{"compound": "tetragonal Li₂ClF", "space_group": "P4/mmm", "method": "HSE06+D3(BJ)", "remark": "doubtful: the cells may differ in a second way, such as a distortion that only some of them made, so their differences needn't come from the stated change", "calculated band-gap energy [eV]": 8.1}
{"compound": "orthorhombic AuCuSb(010) slab", "space_group": "Pmm2", "system": "6.3 Å thick film", "method": "r²SCAN", "remark": "doubtful: it includes the strain energy of another functional's geometry", "surface energy γ [J m⁻²]": 0.7}
{"compound": "rhombohedral InCu₃O₂(0001) slab", "space_group": "R3̄m", "system": "9.8 Å thick film", "method": "PBE+D3(BJ)", "calculated lowest direct bandgap [eV]": 0.181}
{"compound": "monoclinic ordered Ba₁.₅Sr₀.₅OI₂", "space_group": "Cm", "method": "PBE", "average electron effective mass [m₀]": 0.59}
{"compound": "orthorhombic In₃PAs₂(100) slab", "space_group": "Imm2", "system": "8.5 Å thick film", "method": "PBE", "calculated band-gap energy [eV]": 1.0, "measured": "bulk In3PAs2 (alloy, F-43m): band gap 0.7 eV (0 K, transmission edge and photoluminescence)"}
{"compound": "monoclinic ordered Sn₀.₂₅Ge₀.₇₅Te", "space_group": "Cm", "method": "r²SCAN", "cell volume per atom [A^3/atom]": 29}
{"compound": "LaYAl2O6", "space_group": "P4/mmm", "method": "PBE", "ΔE_mix vs. Pm3̄m LaAlO₃ and Pm3̄m YAlO₃ [meV per atom]": 4.202}
{"compound": "IrInBi", "space_group": "F-43m", "method": "LDA", "unit cell dimension a [Å]": 6.449, "density [g/cm³]": 12.78, "⟨dNN⟩ [Å]": 2.793, "smallest interatomic separation [Å]": 2.793}
{"compound": "tetragonal copper iron diselenide", "space_group": "P4/nmm", "method": "rev-vdW-DF2", "ΔHf [eV/atom]": -0.2}
{"compound": "tetragonal SrAu₂O₄", "space_group": "I4₁/a", "method": "PBEsol", "ΔHf [eV/atom]": -1.2}
{"compound": "tetragonal MoGeSi", "space_group": "I4mm", "system": "arsenic on the germanium site, site fraction 1/9", "method": "SevenNet-0 (machine-learned potential)", "substitutional energy [eV]": 0.2}
{"compound": "tetragonal ordered SrHf₀.₅Zr₀.₅O₃(100) slab", "space_group": "I4/m", "system": "5.7 Å thick film", "method": "PW91", "VBM depth below vacuum [eV]": 4.9}
{"compound": "orthorhombic cesium strontium bromide", "space_group": "Pnma", "method": "PET-OMAD-S (machine-learned potential)", "cell volume per atom [A^3/atom]": 39}
{"compound": "monoclinic FeNiSi₂(001) slab", "space_group": "P2₁", "system": "13.4 Å thick film", "method": "PBE", "remark": "doubtful", "surface energy γ [J m⁻²]": 2.6}
{"compound": "trigonal InAuSb₂", "space_group": "P3m1", "method": "r²SCAN", "unit cell dimension a [Å]": 4.336, "unit-cell edge length c [Å]": 7.786}
{"compound": "AlBN₂", "system": "slab cut parallel to the (112̄0) plane, around 7 angstroms thick, outermost nitrogen swapped out for arsenic", "method": "rev-vdW-DF2", "conduction band minimum below the vacuum level [eV]": 4.0}
{"compound": "orthorhombic ordered Zr₀.₅Ti₀.₅Si₂(010) slab", "space_group": "Amm2", "system": "7.2 Å thick film", "method": "PBE", "density of states within about 0.2 eV of the Fermi energy [states/eV per atom]": 0.628}
{"compound": "trigonal ordered Ga₀.₅In₀.₅N", "space_group": "P3m1", "system": "neutral native indium interstitial, 36-atom simulation cell, with respect to the elemental phases", "method": "PBEsol", "defect formation enthalpy ΔHf [eV]": 7.2}
{"compound": "half-Heusler TiNiSi(110) slab", "system": "9.8 Å thick film", "method": "PBEsol", "remark": "doubtful: the gap is so narrow that the bands may be crossed or inverted", "calculated band-gap energy [eV]": 0.0}
{"compound": "tetragonal Ta₄N₅", "space_group": "I4/m", "method": "PBE", "unit cell dimension a [Å]": 6.892, "unit-cell edge length c [Å]": 4.295, "density [g/cm³]": 12.92, "⟨dNN⟩ [Å]": 2.117, "smallest interatomic separation [Å]": 2.086, "measured": "a = 6.835, c = 4.272 Å"}
{"compound": "orthorhombic MgHfB₄", "space_group": "Pmmm", "system": "neutral boron vacancy (site 1 of 2), calculated in a cell of 24 atoms", "method": "TPSS", "density of states within about 0.4 eV of the Fermi energy [states/eV per atom]": 0.233}
{"compound": "orthorhombic ordered Sn₀.₅Ge₀.₅O₂", "space_group": "Cmmm", "system": "neutral tin-on-germanium antisite defect, 24-atom simulation cell, with respect to the elemental phases", "method": "PBE", "defect formation enthalpy ΔHf [eV]": 0.0}
{"compound": "trigonal Ga₃As₂Sb", "space_group": "P3m1", "system": "neutral antimony-on-arsenic antisite defect (site 2 of 4), 36-atom simulation cell, with respect to the elemental phases", "method": "LDA", "remark": "doubtful: it includes the strain energy of another functional's geometry", "defect formation enthalpy ΔHf [eV]": 0.1}
{"compound": "rhombohedral InGa₂As₃", "space_group": "R3", "system": "zinc on the indium site (site 2 of 2), site fraction 1/4", "method": "LDA", "calculated energy of the lowest unoccupied state relative to the highest occupied state [eV]": 0.000}